DFT results

Within r2SCAN+D3(BJ), hexagonal Xe (P6₃/mmc) is found to have a cell volume per atom of 61.2 Å³ per atom.

orthorhombic CuAsTe (Pbcn) was studied in TM (remark: doubtful: it includes the strain energy of another functional's geometry), where its formation energy equals 0.07 eV/atom.

tetragonal V₈Ru₃Pd (P4/mmm) was studied in PET-OMat-S (machine-learned potential), where its formation energy equals -0.24 eV/atom.

rhombohedral Na₄HgP₂ (R3̄m) (+0.75% [0001] uniaxial strain) was studied in PBEsol+D3(BJ), where its m_h* (harmonic average over directions) equals 0.732 mₑ.

Experiment gives BaZrO3 (Pm-3m) a smallest direct gap of 4.89 eV (cubic perovskite, UV-visible transmittance). Within HSE06, cubic BaZrO₃ (Pm3̄m) is found to have a calculated smallest valence-to-conduction band gap at the same k-point of 5.017 eV.

rhombohedral Au₂Al₂C₃ (R3m) was studied in r2SCAN, where its cell volume per atom equals 13.4 Å³ per atom.

Within mBJ, monoclinic BaMg₃Ge₈O₂₀ (Pm) is found to have a median energy of optical transitions of 12.44 eV.

Within r2SCAN, orthorhombic SnSi₂O₆ (C222) ((001) in-plane biaxial strain of +1.2%) is found to have a calculated band gap E_g of 4.00 eV.